{"compound": "As4Hf3Ti", "space_group": "P3m1", "method": "GGA-PBEsol", "frequency of the lowest Γ-point optical mode (negative values denote imaginary frequencies) [cm^-1]": 81.02}
{"compound": "V3S4", "space_group": "P63/m", "system": "O substituting for S (6-fold site), 1 in 16", "method": "rev-vdW-DF2", "density of states N(E) averaged over approximately E_F ± 0.4 eV [states/eV per atom]": 0.598}
{"compound": "Cd3Ni", "space_group": "Pm-3m", "system": "(111) face, t_film = 7.1 Å", "method": "BLYP", "remark": "doubtful: it includes the strain energy of another functional's geometry", "surface formation energy [J/m²]": 0.26}
{"compound": "CoGa2Al6", "space_group": "Immm", "system": "(100) surface, 8.2 Å film", "method": "DFT-LDA", "electron work function [eV]": 4.50}
{"compound": "ClNb2S6Se5Sn4", "space_group": "Cm", "system": "small pair separation", "method": "rVV10", "remark": "doubtful: the average over energy may be far from the value at the Fermi level itself, and can even change the other way", "density of states N(E) averaged over approximately E_F ± 0.4 eV [states/eV per atom]": 0.228}
{"compound": "CsCu3K2Sb2", "space_group": "R-3m", "system": "neutral potassium on the cesium site (K_Cs), 32-atom supercell, referenced to the pure elements", "method": "PBEsol+D3", "remark": "doubtful: it includes the strain energy of another functional's geometry", "defect formation enthalpy ΔH_f [eV]": 0.42}
{"compound": "Ga5In3P8", "space_group": "Cm", "system": "germanium substitutional on gallium (Ge_Ga) (site 2 of 5), substituted fraction x = 1/15", "method": "HSE", "remark": "doubtful: the run may have ended in a false, metastable or unconverged electronic or spin state", "computed widest band gap in the vicinity of the Fermi level [eV]": 0.624}
{"compound": "antiperovskite rubidium auride oxide", "method": "r²SCAN", "lattice constant a [Å]": 5.509, "experimental value": "a = 5.501 Å (diffraction)"}
{"compound": "GaNiV", "space_group": "P-6m2", "method": "GGA-PBEsol", "remark": "without LO-TO splitting", "highest phonon wavenumber at q = 0 (without LO–TO splitting) [cm^-1]": 296}
{"compound": "Pd2In", "space_group": "Pnma", "system": "(010) surface, 6.3 Å film", "method": "GGA-PBEsol", "density of states N(E) averaged over approximately E_F ± 0.2 eV [states/eV per atom]": 0.479}
{"compound": "As5GaIn4", "space_group": "I-4", "system": "(100) face, t_film = 9.5 Å", "method": "DFT-LDA", "remark": "doubtful: it includes the strain energy of another functional's geometry", "surface formation energy [J/m²]": 0.89}
{"compound": "Ge2NiYZn", "space_group": "I-4m2", "system": "lanthanum substitutional on yttrium (La_Y), substituted fraction x = 1/5", "method": "GGA-PBEsol", "density of states N(E) averaged over approximately E_F ± 0.4 eV [states/eV per atom]": 0.262}
{"compound": "Mg23MnB8N24", "space_group": "I4mm", "method": "GGA-PBEsol", "largest atomic spin magnetic moment [Bohr magnetons]": 3.649}
{"compound": "Mg3SSe2", "space_group": "Immm", "system": "(001) face, t_film = 11.4 Å", "method": "HISS", "computed band-gap energy [eV]": 2.60}
{"compound": "Hf4N3Zn", "space_group": "P6_3/mmc", "system": "magnesium substitutional on zinc (Mg_Zn), substituted fraction x = 1/6", "method": "BEEF-vdW", "density of states N(E) averaged over approximately E_F ± 0.4 eV [states/eV per atom]": 0.355}
{"compound": "Cl6HgIr", "space_group": "C2", "system": "2D slab, 2-layer stack", "method": "r2SCAN+D3(BJ)", "energy of cleavage [J/m²]": 0.22}